Simulation summary

Crystal & Symmetry & Case & Functional & Remark & Result & lab value \\
\hline
Sr2NI & R-3m, #166 & - & TASK & - & electron effective mass 0.53 m_e & - \\
Cr2Ti3Hf2N7 & R3m & - & BEEF-vdW & - & magnetic moment 0.30 μB/atom & - \\
MnHgBr2 & C2/m & on the lattice of MnHgCl2 & PBEsol+U & - & magnetic moment 0.00 μB/atom & - \\
Sr2CaMgCu4Sb4 & C2/m, #12 & - & DFT-r2SCAN & - & volume 23.7 Å³/atom & - \\
ScBi2S4 & R-3m, #166 & - & r2SCAN+rVV10 & - & formation energy -0.94 eV/atom & - \\
Ca3SiO & Imma, #74 & +1% strain applied along the [100] axis & MACE-MPA-0+D3(BJ) (machine-learned potential) & - & volume 20.9 Å³/atom & unstrained Ca3SiO (Pnma): volume = 20.98 Å³/atom (diffraction) \\
ordered WS0.75Se1.25 & Pm, #6 & (001) biaxial strain, ε = -0.8% & r2SCAN+D3(BJ) & - & lattice constant a 5.581 Å; lattice constant b 3.223 Å; lattice constant c 12.87 Å; density 8.796 g/cm³; mean distance to the nearest neighbour 2.453 Å; shortest distance from Se to its first shell of neighbours 2.517 Å & - \\
MgV5O12 & C2, #5 & +2% strain applied along the [100] axis & DFT-HSE06 & - & volume 13.7 Å³/atom & - \\
Ca3AsBrCl2 & P4/mmm & - & DFT-PBEsol & without LO-TO splitting & highest zone-center phonon 249 cm-1 & - \\
YMn2PbSi & I4mm, #107 & - & rMS-RPBEl & not the ground state & calculated band gap 0.00 eV & - \\
MgHg2ZnTe4 & Pmm2 & - & PET-OMat-S (machine-learned potential) & - & volume 34.3 Å³/atom & - \\
ordered GeSe0.5Te0.5 & - & freestanding sheet, uniaxially strained by +3% along a shortest lattice vector, transverse dimensions unchanged & HSE12s & - & electron effective mass 0.11 m_e & - \\